Computed values

Task: estimate the vdW-DF3-opt2 result for PbCdSnTe3 in P3m1.
Answer: ΔHf -0.32 eV per atom

Task: estimate the HSE06 result for Ru2Ni3Al3Si2 in Amm2 (under biaxial strain of +3% in the (001) plane).
Answer: density of states within about 0.2 eV of the Fermi energy 0.202 states/eV per atom, elastic strain energy 25.41 meV/atom and average of the two in-plane principal stresses (tension taken as positive) 10.63 GPa

As measured, ZrO2 (phase not stated) has a band gap of 5.8 eV (gate oxide).
Q: What does GW (G0W0 from HSE06) give for orthorhombic-I zirconium(IV) oxide in Pbca (under biaxial strain of +1.6% in the (001) plane)?
A: The calculated E_gap is 5.56 eV.

Task: estimate the PBEsol result for Ni6IrCo in P4/mmm.
Answer: cell volume per atom 10.9 Å3/atom

Task: estimate the LDA result for CrAl4 in I4/m.
Answer: cell volume per atom 13.9 Å3/atom

Task: estimate the PBEsol result for Sc2FeAlC in P4/mmm (at 9 GPa).
Answer: density of states within about 0.2 eV of the Fermi energy 0.521 states/eV per atom

Experiment gives unstrained W (Pm-3n) a volume of 16.42 Å³/atom (diffraction).
Q: What does GFN1-xTB (tight binding) give for β-wolfram (uniaxial [110] strain of -1%)?
A: The cell volume per atom is 17.7 Å3/atom.

Q: What does r²SCAN+rVV10 give for MnP-type molybdenum monoarsenide (uniaxial [010] strain of +1.5%)?
A: The cell volume per atom is 16.2 Å3/atom.

Task: estimate the LDA result for an atomically thin sheet of CdSnSeTe (isotropic in-plane strain of +2%) (remark: doubtful).
Answer: IP 5.05 eV

Task: estimate the PET-MAD-S 1.6 (machine-learned potential) result for Ta4ZrC4 in I4/m.
Answer: lowest Γ-point phonon frequency excluding acoustic modes (imaginary reported as negative) 130.6 cm^-1

Q: What does r2SCAN give for Ni8PdAuSn2 in P-1?
A: The density of states within about 0.4 eV of the Fermi energy is 1.268 states/eV per atom.

Q: What does M11-L give for Al3GaP4S12Se4 in P1?
A: The hole effective mass (harmonic mean over directions) is 1.057 m_e.

Q: What does r2SCAN give for MgGeZnSe3 in P3m1?
A: The ΔHf is -0.69 eV per atom.

Task: estimate the SCAN0 result for CrSCl in P3m1.
Answer: net magnetic moment μ 1.00 Bohr magnetons per atom

Task: estimate the MACE-MPA-0 (machine-learned potential) result for Nb5Ir4Pd in P4/mmm.
Answer: ΔHf -0.48 eV per atom

Q: What does MN12-L give for Ta2Nb2CN3 in Cm (-3% uniaxial strain along [100])?
A: The density of states within about 0.2 eV of the Fermi energy is 0.294 states/eV per atom.

Q: What does MS1 give for Co7Ge in Pmm2?
A: The density of states within about 0.2 eV of the Fermi energy is 0.603 states/eV per atom, the spin polarisation of the electronic states near the Fermi level is -41.37 % and the largest single-site spin moment (m_max) is 1.832 μ_B.

In the lab, GaAs0.6P0.4 (alloy, F-43m) shows a band gap of 1.91 eV (300 K).
Q: What does HSE06 give for Ga5P2As3 in I-4m2?
A: The calculated E_gap is 1.91 eV.

Q: What does r2SCAN give for Hf2VB6 in P6/mmm?
A: The crystal density is 9.435 g/cc, the mean NN distance is 1.986 angstrom, the a-axis length is 5.343 angstrom, the lattice constant c is 3.366 angstrom and the avg. NN distance at the V site (12 neighbors) is 2.430 angstrom.

Q: What does BEEF-vdW give for Cs2ZnSi in Cmcm (under biaxial strain of -2% in the (001) plane)?
A: The electron effective mass is 0.61 m_e.

Q: What does r2SCAN give for Cd2ZnSe2Te in I-4m2?
A: The Hill shear modulus is 17.20 GPa, the Young's modulus E in the Hill approximation is 46.42 GPa, the c11 is 80.90 GPa, the c12 is 28.89 GPa and the c13 is 44.28 GPa.

Task: estimate the rVV10 result for C26H28N4O2 in P21/c (at 0.5 GPa) (remark: without LO-TO splitting).
Answer: highest phonon wavenumber at q = 0 (without LO–TO splitting) 3118 cm^-1

Q: What does PET-OMat-S (machine-learned potential) give for Y4Hf3 in I4/mmm?
A: The lowest Γ-point phonon frequency excluding acoustic modes (imaginary reported as negative) is 30.02 cm^-1.

Task: estimate the HSE12 result for MnRhCoSi in F-43m (under biaxial strain of -1% in the (001) plane).
Answer: calculated E_gap 0.00 eV

Task: estimate the r2SCAN result for YSc6InN8 in C2/m (under biaxial strain of +2% in the (001) plane).
Answer: hole effective mass (harmonic mean over directions) 0.425 m_e, elastic strain energy 11.58 meV/atom and average of the two in-plane principal stresses (tension taken as positive) 7.681 GPa

Q: What does r2SCAN give for Lu5BiSe4 in Immm?
A: The a-axis length is 4.083 angstrom, the b is 5.753 angstrom, the lattice constant c is 20.10 angstrom, the crystal density is 9.849 g/cc and the mean NN distance is 2.818 angstrom.

Q: What does r2SCAN give for Ga6S2OSe6 in Imm2 (constrained to the Al6S2OSe6 lattice)?
A: The electron effective mass is 0.22 m_e.

Q: What does PBEsol give for Zr8C4N in P-4m2?
A: The cell volume per atom is 15.4 Å3/atom.

Task: estimate the PBEsol result for Mo7Cu in I4/mmm.
Answer: density of states within about 0.2 eV of the Fermi energy 0.897 states/eV per atom

Q: What does PBEsol give for Pb3Cd2S3Te2 in R3m (+3% uniaxial strain along [1-100])?
A: The hole effective mass (harmonic mean over directions) is 0.443 m_e, the elastic strain energy is 3.296 meV/atom and the applied uniaxial stress (σ > 0 for tension) is 1.372 GPa.

Task: estimate the HSE06 result for Ag3Cd in Pm-3m.
Answer: density of states within about 0.2 eV of the Fermi energy 0.222 states/eV per atom and Fermi-surface average of vF 16.17 10⁵ m/s

Task: estimate the SevenNet-l3i5 (machine-learned potential) result for Zr3As4 in I-43d.
Answer: Hill shear modulus 41.13 GPa, Young's modulus E in the Hill approximation 112.2 GPa, c11 198.8 GPa, c12 107.5 GPa, c44 38.35 GPa and ν_VRH 0.364